Within GGA-PBEsol, KCN [Cc] (at 1 GPa) is found to have a lattice constant a of 7.155 Å, a density of 1.727 g/cm³, a mean distance to the nearest neighbour of 1.708 Å, a shortest distance from N to its first shell of neighbours of 1.176 Å, a longest distance from N to its first shell of neighbours of 1.176 Å and a change in volume of -5.558 %. Experiment gives KCN (Fm-3m) at ambient pressure a density of 1.56 g/cm³ (given as specific gravity).
Within r2SCAN meta-GGA, Hf2TiO5 [Cmc21] (at 8 GPa) (remark: doubtful: the cell's symmetry or starting geometry may have kept it from a lower structure) is found to have a lattice constant a of 3.991 Å, a lattice constant b of 9.821 Å, a lattice constant c of 10.38 Å, a density of 7.912 g/cm³, a mean distance to the nearest neighbour of 2.012 Å and a shortest distance from Hf to its first shell of neighbours of 1.962 Å.
Mg3MoO6 [R3] was studied in r2SCAN meta-GGA, where its lattice constant a equals 5.118 Å, its lattice constant c equals 13.79 Å, its density equals 4.218 g/cm³ and its mean distance to the nearest neighbour equals 1.951 Å.
NaZnSb (sodium zinc antimonide) [No. 129] was studied in r2SCAN meta-GGA, where its lattice constant a equals 4.421 Å, its lattice constant c equals 7.423 Å, its density equals 4.810 g/cm³, its mean distance to the nearest neighbour equals 2.916 Å, its shortest distance from Sb to its first shell of neighbours equals 2.762 Å and its longest distance from Sb to its first shell of neighbours equals 2.762 Å. Experimentally, it has a = 4.442 Å.
Within GGA-PBEsol, Ti3Cr3C4 [P3m1] is found to have a lattice constant a of 2.971 Å, a lattice constant c of 14.00 Å, a density of 5.392 g/cm³ and a mean distance to the nearest neighbour of 2.010 Å.
Within r2SCAN meta-GGA, Ba₆Bi₃N₂ [No. 139] (uniaxially strained by -1% along [110]) is found to have a lattice constant a of 5.355 Å, a lattice constant c of 28.82 Å, a density of 5.944 g/cm³, a mean distance to the nearest neighbour of 2.913 Å, a shortest distance from Bi to its first shell of neighbours of 3.644 Å and a longest distance from Bi to its first shell of neighbours of 4.283 Å.
Within r2SCAN+rVV10, Sn2PtSe6 [C2/m] (-1% biaxial strain in the (001) plane) is found to have a lattice constant a of 13.59 Å, a lattice constant b of 3.761 Å, a lattice constant c of 8.888 Å, a density of 6.818 g/cm³, a mean distance to the nearest neighbour of 2.598 Å and a shortest distance from Sn to its first shell of neighbours of 2.689 Å.
HfTa₄C₃N [No. 8] (uniaxially strained by -0.5% along [100]) was studied in r2SCAN meta-GGA, where its lattice constant a equals 9.919 Å, its lattice constant b equals 4.459 Å, its lattice constant c equals 7.027 Å, its density equals 14.31 g/cm³, its mean distance to the nearest neighbour equals 2.150 Å and its shortest distance from Ta to its first shell of neighbours equals 2.124 Å.